Formula & Symmetry & System & Functional & Result & measured \\
\hline
Zn$_2$STe & #160 & +2.25% biaxial strain in the (0001) plane & PBEsol & transverse speed of sound in a polycrystal 2.311 km/s; elastic Debye temperature 265.3 K & - \\
ZnMgSe$_2$ & #156 & -1.5% biaxial strain in the (0001) plane & PBEsol & transverse speed of sound in a polycrystal 2.084 km/s; elastic Debye temperature 242.9 K & - \\
Li$_4$K$_4$Te$_3$S & #107 & - & PET-OMAD-S (machine-learned potential) & transverse speed of sound in a polycrystal 2.079 km/s; elastic Debye temperature 227.7 K & - \\
Rb$_3$CsH$_4$ & #221 & - & PBE+D4 & transverse speed of sound in a polycrystal 1.759 km/s; elastic Debye temperature 190.2 K & - \\
gamma-LiBO$_2$ & - & +0.75% biaxial strain in the (001) plane & PBEsol & transverse speed of sound in a polycrystal 6.283 km/s; elastic Debye temperature 1070 K & - \\
Ge & - & +0.75% biaxial strain in the (001) plane & PBEsol & transverse speed of sound in a polycrystal 3.007 km/s; elastic Debye temperature 347.7 K & unstrained Ge (Fd-3m): Debye temperature = 374 K (compiled low-temperature limit); unstrained Ge (cubic, Fd-3m): transverse speed of sound = 3.2 km/s \\
ZnCdTe2 & P-4m2 & - & LDA & transverse speed of sound in a polycrystal 1.788 km/s; elastic Debye temperature 192.1 K & - \\
Al$_2$PSb & #115 & - & PBEsol & transverse speed of sound in a polycrystal 3.195 km/s; elastic Debye temperature 364.3 K & - \\
RbCsBr$_2$ & #123 & - & PBEsol & transverse speed of sound in a polycrystal 1.307 km/s; elastic Debye temperature 123.5 K & - \\
RbCs$_3$H$_4$ & #221 & - & PBE+D4 & transverse speed of sound in a polycrystal 1.576 km/s; elastic Debye temperature 165.6 K & - \\
ZnBeS$_2$ & #156 & +1.5% biaxial strain in the (0001) plane & PBEsol & transverse speed of sound in a polycrystal 3.576 km/s; elastic Debye temperature 460.4 K & - \\
Cu$_3$ZnBe$_2$ & #164 & - & PET-OMAD-S (machine-learned potential) & transverse speed of sound in a polycrystal 2.735 km/s; elastic Debye temperature 416.2 K & - \\
Pt$_4$LuY$_3$Sb$_4$ & #215 & - & PBEsol & transverse speed of sound in a polycrystal 2.286 km/s; elastic Debye temperature 267.2 K; hole mass (harmonic mean over directions) 0.091 m_e & - \\
BiY$_2$As & #123 & - & PET-OMAD-S (machine-learned potential) & transverse speed of sound in a polycrystal 2.353 km/s; elastic Debye temperature 258.8 K & - \\
RbCs$_3$I$_4$ & #221 & - & PBEsol & transverse speed of sound in a polycrystal 1.108 km/s; elastic Debye temperature 97.34 K & - \\
ScGaAl2N4 & P-42m & +3.6% biaxial strain in the (001) plane & PBEsol & transverse speed of sound in a polycrystal 4.264 km/s; elastic Debye temperature 622.8 K & - \\
InScN$_2$ & #156 & -2% biaxial strain in the (0001) plane & PBEsol & transverse speed of sound in a polycrystal 2.942 km/s; elastic Debye temperature 404.4 K & - \\
ZrNi2Si2 & Fmmm & - & PBEsol & transverse speed of sound in a polycrystal 3.681 km/s; elastic Debye temperature 514.6 K & - \\
SiGe & #187 & -1.2% biaxial strain in the (10-10) plane & PBEsol & transverse speed of sound in a polycrystal 3.748 km/s; elastic Debye temperature 449.4 K & - \\
tetragonal PtS & - & -2% biaxial strain in the (001) plane & PBEsol & transverse speed of sound in a polycrystal 1.766 km/s; elastic Debye temperature 227.9 K & - \\
Mg3ZnO4 & Cm & - & PET-OMAD-S (machine-learned potential) & transverse speed of sound in a polycrystal 3.417 km/s; elastic Debye temperature 501.1 K & - \\
Si2CSn & Fmm2 & -1% uniaxial strain along [001] & PBEsol & transverse speed of sound in a polycrystal 3.516 km/s; elastic Debye temperature 441.5 K & - \\
V$_2$NbB$_6$ & #166 & - & PET-OMAD-S (machine-learned potential) & transverse speed of sound in a polycrystal 5.880 km/s; elastic Debye temperature 956.5 K & - \\
BiMg$_2$BaAs & #12 & - & PET-OMAD-S (machine-learned potential) & transverse speed of sound in a polycrystal 2.253 km/s; elastic Debye temperature 239.4 K & - \\